DFT results

Task: estimate the r2SCAN+rVV10 result for triclinic Cu₃Mo₂Cl₉ [P1, #1].
Answer: heat of formation -0.97 eV atom⁻¹

Q: What does r2SCAN+D4 give for SbAsBr5F3 [Cm]?
A: The volume per atom is 29.1 Å³/atom.

Q: What does r2SCAN give for tetragonal Ba₂EuTaO₆ [I4/m, #87]?
A: The heat of formation is -3.27 eV atom⁻¹.

Task: estimate the PBE result for cubic NaMgCoH₆ [F4̄3m, #216].
Answer: heat of formation -0.23 eV atom⁻¹

Q: What does r2SCAN give for Cs4CoO2I [C2/c]?
A: The calculated density is 4.67 g/cm^3 and the crystal binding energy relative to isolated atoms is 3.00 eV atom⁻¹.

Experiment gives O2 (solid) a density of 1.512 g/cm³ (30 K).
Q: What does r2SCAN+D4 give for orthorhombic oxygen (O) [Aea2, #41]?
A: The calculated density is 1.80 g/cm^3 and the energy above the convex hull of competing phases is 596 meV per atom.

Task: estimate the r2SCAN+U result for rhombohedral manganese niobate (MnNb₂O₆) [R3, #146].
Answer: maximum magnetic moment on an individual atom 4.16 μ_B, μ_0M 0.00 T and E(lowest non-FM order) − E(FM) -8 meV per magnetic atom

In experiments on FeCl3 (R-3), the ordered moment is 4.3 μB (for Fe, 4.2 K, neutron diffraction).
Q: What does HSE06+D3 give for orthorhombic ferric chloride (FeCl₃) [Imm2, #44]?
A: The maximum magnetic moment on an individual atom is 3.84 μ_B, the μ_0M is 0.00 T and the E(lowest non-FM order) − E(FM) is -46 meV per magnetic atom.

Q: What does PBE give for hexagonal ZrFe₆Ge₆ [P6/mmm, #191]?
A: The net magnetic moment μ is 0.00 μB/atom.

Task: estimate the r2SCAN+rVV10 result for monoclinic RbAlMoI₇ [C2/m, #12].
Answer: net magnetic moment μ 0.00 μB/atom

Q: What does PBE give for monoclinic CrFeB₈ [P2₁/c, #14]?
A: The maximum magnetic moment on an individual atom is 0.53 μ_B, the μ_0M is 0.00 T, the spin polarization ratio at the Fermi energy (absolute value) is 0.0 % and the E(lowest non-FM order) − E(FM) is -3.2 meV per magnetic atom.

Q: What does r2SCAN give for hexagonal SrPtP [P6₃/mmc, #194]?
A: The bulk modulus B is 93 GPa.